First-principles data

At the HSE06 hybrid DFT level, Zn2BeO3 (Cmc21) shows an atomic volume of 10 Å^3/atom.
According to r2SCAN meta-GGA, tetragonal bismuth palladium oxide Bi2PdO4 (P4/ncc) has an atomic volume of 16 Å^3/atom. As measured, Bi2PdO4 (P4/ncc) has a volume of 15.68 Å³/atom (diffraction).